When CuAu-ordered Ga<sub>0.5</sub>In<sub>0.5</sub>Sb [P-4m2] (4 GPa) is calculated with DFT-PBE, the cell volume per atom is 30.4 Å3/atom.
We ran SevenNet-l3i5 (machine-learned potential) on orthorhombic SrPbTi<sub>2</sub>O<sub>6</sub> [Pmn2<sub>1</sub>] and found that its cell volume per atom is 12.7 Å3/atom.
When tetragonal Bi<sub>2</sub>VAsO<sub>8</sub> [I-4] is calculated with DFT-PBE, the cell volume per atom is 13.1 Å3/atom.
We ran DFT-PBE on tetragonal ordered ZnTe<sub>0.5</sub>S<sub>0.5</sub> [P-4m2] and found that its cell volume per atom is 24.7 Å3/atom.
We ran DFT-PBEsol on tetragonal Ba<sub>2</sub>ZrPbO<sub>6</sub> [P4/mmm] (uniaxial [110] strain of -1%) and found that its cell volume per atom is 15.1 Å3/atom.
We ran DFT-PBE on BaCoSO [Cmcm] and found that its cell volume per atom is 19.5 Å3/atom.
We ran GFN1-xTB (tight binding) on SiC [P3m1] (at 4.5 GPa) and found that its cell volume per atom is 11.1 Å3/atom. In the lab, SiC (51-layer polytype, R3m) at ambient pressure shows a volume of 10.34 Å³/atom (diffraction).
When orthorhombic ordered Hf<sub>0.25</sub>Zr<sub>0.75</sub>O<sub>2</sub> [Pmm2] (biaxial ε<sub>∥</sub> = +0.5%, (010) plane) is calculated with SevenNet-l3i5 (machine-learned potential), the cell volume per atom is 11.7 Å3/atom.
We ran DFT-r2SCAN on cubic Au<sub>3</sub>Mg [Pm-3m] and found that its cell volume per atom is 17.3 Å3/atom. Experiment gives Au3Mg (Cmcm) a volume of 16.92 Å³/atom (diffraction).
When orthorhombic calcium digermanide [Cmmm] is calculated with MACE-MPA-0 (machine-learned potential), the cell volume per atom is 24.0 Å3/atom.
We ran PET-MAD-S 1.6+D3(BJ) (machine-learned potential) on trigonal TiSn<sub>3</sub>S<sub>2</sub>Se<sub>6</sub> [P3m1] (4.5 GPa) and found that its cell volume per atom is 22.1 Å3/atom.
We ran MACE-MPA-0 (machine-learned potential) on tetragonal Nb<sub>3</sub>CrCN<sub>2</sub> [I4mm] (6 GPa) and found that its cell volume per atom is 11.3 Å3/atom.
We ran DFT-r2SCAN on tetragonal TiCu<sub>2</sub>Al [P4/mmm] and found that its cell volume per atom is 13.7 Å3/atom. Measurements on TiCu2Al (Fm-3m) find a volume of 13.66 Å³/atom (diffraction).
We ran GFN1-xTB (tight binding) on hexagonal ordered W<sub>0.75</sub>Mo<sub>0.25</sub>S<sub>2</sub> [P-6m2] (remark: doubtful: it relaxed to a cell whose proportions differ from the given one's by over 8%) and found that its cell volume per atom is 17.1 Å3/atom.
When orthorhombic Al<sub>3</sub>PAs<sub>2</sub> [Imm2] (uniaxial [010] strain of -1%) is calculated with DFT-PBEsol, the cell volume per atom is 21.9 Å3/atom.
We ran PET-OMat-S (machine-learned potential) on Cs2AgPCl6 [P4/mmm] (external pressure of 6 GPa) and found that its cell volume per atom is 24.3 Å3/atom.
We ran PET-MAD-S 1.6 (machine-learned potential) on cubic perovskite CsHgF<sub>3</sub> and found that its cell volume per atom is 19.3 Å3/atom. Measurements on CsHgF3 (Pm-3m) find a volume of 19.09 Å³/atom (diffraction).
We ran PET-MAD-S 1.6 (machine-learned potential) on pyrite-type platinum diantimonide and found that its cell volume per atom is 23.1 Å3/atom. Experiment gives it a volume of 22.28 Å³/atom (diffraction).
When monoclinic Ga<sub>3</sub>As<sub>2</sub>Sb [Cm] (uniaxial [001] strain of +0.8%) is calculated with DFT-PBE, the cell volume per atom is 26.1 Å3/atom.
When tetragonal TiCo<sub>2</sub>Ni [P4/mmm] is calculated with MACE-MPA-0 (machine-learned potential), the cell volume per atom is 11.8 Å3/atom.
We ran DFT-PBE on Cr2MoCN2 [Amm2] (external pressure of 2 GPa) and found that its cell volume per atom is 8.8 Å3/atom.
We ran DFT-PBEsol on trigonal ordered ZnS<sub>0.75</sub>Se<sub>0.25</sub> [P3m1] (uniaxial [11-20] strain of +2%) and found that its cell volume per atom is 20.2 Å3/atom.
When Cs2PdC2 [P-3m1] is calculated with DFT-PBEsol, the cell volume per atom is 28.4 Å3/atom. As measured, Cs2PdC2 (P-3m1) has a volume of 29.02 Å³/atom (diffraction).
We ran PBE+D4 on orthorhombic In<sub>2</sub>SiO<sub>5</sub> [Pnma] and found that its cell volume per atom is 13.7 Å3/atom.
We ran DFT-PBEsol on HfVNb2N4 [Pmm2] and found that its cell volume per atom is 10.1 Å3/atom.
We ran MACE-MPA-0 (machine-learned potential) on rhombohedral Cd<sub>3</sub>Tl [R-3m] and found that its cell volume per atom is 25.5 Å3/atom.
When cubic LiGa<sub>3</sub> [Pm-3m] is calculated with DFT-r2SCAN, the cell volume per atom is 16.2 Å3/atom.
When InAuO [P4/mmm] is calculated with WC, the cell volume per atom is 17.3 Å3/atom.
When bismuth-IV (biaxial ε<sub>∥</sub> = -0.8%, (001) plane) is calculated with DFT-PBEsol, the cell volume per atom is 30.6 Å3/atom. Measurements on unstrained Bi (R-3m) find a volume of 34.99 Å³/atom (4 K, diffraction).
We ran DFT-r2SCAN on hexagonal Ta<sub>5</sub>VN<sub>6</sub> [P-6] (uniaxial [1-100] strain of -0.5%) and found that its cell volume per atom is 11.1 Å3/atom.
We ran PET-MAD-S 1.6 (machine-learned potential) on monoclinic AgBiPCl [Pm] (1.5 GPa) and found that its cell volume per atom is 22.9 Å3/atom.
When monoclinic AuB<sub>3</sub>P<sub>3</sub> [Pm] is calculated with DFT-PBE, the cell volume per atom is 16.6 Å3/atom.